Calculated properties

1. rhombohedral ordered Ga0.25Al0.75N [R-3m], -1% (0001) biaxial strain: hybrid DFT (HSE06) computed band gap 4.6 eV [lab value: Ga0.25Al0.75N (alloy, wurtzite, P63mc): band gap 5.25 eV (film, 300 K, deep-UV photoluminescence)]
2. Li4HF3 [Pm-3m]: hybrid DFT (HSE06) computed band gap 8.6 eV